DFT results

According to DFT (PBEsol), Sr_Ba in Ag₂AsBaBi (#129) (1 of 8 replaced) has a substitutional energy of 0.32 eV.
At the hybrid DFT (HSE06) level, AuCs₃Ge₄ (#59) shows a V/N of 37.4 Å³ per atom. Experimentally, it has a volume of 35.69 Å³/atom (diffraction).
According to optPBE-vdW, the Mo₂Nb(001) surface (#139) (film thickness 14.3 Å) has a specific surface energy of 3.66 J/m^2.
At the DFT (r2SCAN) level, V substituting for Si in Cu2HgSiS4 (Pmn21) (1 in 4) shows a net magnetic moment of the simulation cell (spin only) of 1 μ_B and a maximum local spin moment of 1.132 μ_B.
At the DFT (PBEsol) level, the (110) surface of Hf3TiPd2 (P4mm) (9.1 Å film) shows a WF of 3.99 eV.
At the HSEsol level, the (11-20) surface of YAlCO (R-3m) (6.9 Å film) shows a CBM depth below vacuum of 1.71 eV.
According to hybrid DFT (HSE06), AsGaIn₅PSb₄ (#8) (remark: doubtful: it includes the strain energy of another functional's geometry) has an enthalpy of mixing ΔH_mix from the Cm end members In₅GaAs₂Sb₄ and In₅GaP₂Sb₄ of 0.044 meV per atom.
At the DFT (LDA) level, Cu₆GeSc₂ (#12) shows a D(E) averaged from about 0.4 eV below to about 0.4 eV above EF of 0.539 states/eV per atom.
At the DFT (LDA) level, As_Ni in CuAl2-type NiTa₂ (1 of 8 replaced) shows a D(E) averaged from about 0.4 eV below to about 0.4 eV above EF of 0.905 states/eV per atom.
According to DFT (r2SCAN), the CGe₂La₂Mn₂(010) surface (#12) (film thickness 8.2 Å) has a D(E) averaged from about 0.2 eV below to about 0.2 eV above EF of 0.609 states/eV per atom, a spin polarization near EF of 2.09 % and a maximum local spin moment of 3.291 μ_B.
According to DFT (PBEsol), the (010) surface of MgNiIn (Pnma) (6.4 Å film) (remark: doubtful) has a D(E) averaged from about 0.2 eV below to about 0.2 eV above EF of 0.711 states/eV per atom.
According to hybrid DFT (HSE06), the Ir₃LaMg₃Y₂(010) surface (#38) (film thickness 18.8 Å) has a D(E) averaged from about 0.2 eV below to about 0.2 eV above EF of 0.375 states/eV per atom.
According to DFT (PBEsol), O₃OsTl (#148) has a formation energy from the elements of -0.93 eV per atom.
At the v2-sregTM level, the (100) surface of RbLiCl2 (P4/nmm) (4.7 Å film) shows an ionization potential of 6.72 eV.
At the rev-vdW-DF2 level, the Ba₂S₂Se₂Ta(100) surface (#139) (film thickness 4.8 Å) shows a D(E) averaged from about 0.2 eV below to about 0.2 eV above EF of 0.698 states/eV per atom.
At the DD-r²SCANH level, Ga₆P₅Sb (#8) shows a computed largest gap near EF of 1.159 eV and a computed gap between the highest occupied and lowest unoccupied levels of 1.159 eV.
According to PET-OMAD-S (machine-learned potential), Vac_Se⁰ (site 2 of 3) in AsSe₃Tl (#4) (pure-element reservoirs, 40-atom supercell) has an E_form of 0.27 eV.
At the AM05 level, Ge₃Ti₅Zr (#38) shows a computed electronic band gap of 0.00 eV.
According to MS-PBEl, the (100) surface of MoP2 (Cmc21) (4.7 Å film) has a D(E) averaged from about 0.2 eV below to about 0.2 eV above EF of 0.586 states/eV per atom.
At the SG4 level, Sr2AgGa (P21/m) shows a D(E) averaged from about 0.4 eV below to about 0.4 eV above EF of 0.733 states/eV per atom.
According to HSE06+D3, an ultrathin sheet of Hf₂S₆Sn (#162) (3 ML) has an ionization potential of 7.25 eV.
According to DFT (LDA), Ge8Sn4SeSTe10 (Cm) (remark: doubtful: the cells may differ in a second way, such as a distortion that only some of them made, so their differences needn't come from the stated change) has a hole conductivity effective mass (directional harmonic mean) of 0.428 m_e.
According to DFT (PBEsol), BaGa₂Pt₂ (#129) has a computed electronic band gap of 0.00 eV.
According to hybrid DFT (HSE06), the MnTa₄(100) surface (#87) (film thickness 10.8 Å) has a WF of 3.97 eV.
At the hybrid DFT (HSE06) level, Ge₃Ni₂Zr (#139) shows a computed electronic band gap of 0.00 eV.
At the SCAN+rVV10 level, Rb substituting for Cs in Cs2ZrBr5I (I4mm) (1 in 8) (remark: doubtful: it includes the strain energy of another functional's geometry) shows a substitutional energy of 0.30 eV.
According to PET-MAD-S 1.6+D3(BJ) (machine-learned potential), a sheet of HfZr2S6 (P-31m) (1 layer) has a formation energy from the elements of -1.81 eV per atom.
At the hybrid DFT (HSE06) level, a (101̄0)-oriented film of GdInPt₂ (ca. 8 Å thick, outermost gadolinium exchanged for yttrium) shows a WF of 3.89 eV.
According to DFT (r2SCAN), Sc_Pd⁰ (site 3 of 3) in Ba₂Pd₄ScSn₃ (#115) (30-atom supercell) has a D(E) averaged from about 0.4 eV below to about 0.4 eV above EF of 0.608 states/eV per atom.
According to HSE06+D3, As4SeS3Br4 (Cm) has a computed electronic band gap of 2.06 eV.
According to DFT (PBEsol), the AlC₂MgV₄(112̄0) surface (#187) (film thickness 5.8 Å) has a WF of 3.67 eV.
At the hybrid DFT (HSE06) level, the CMo₂N₃Nb₂(110) surface (#10) (film thickness 7.6 Å) shows a D(E) averaged from about 0.2 eV below to about 0.2 eV above EF of 0.339 states/eV per atom.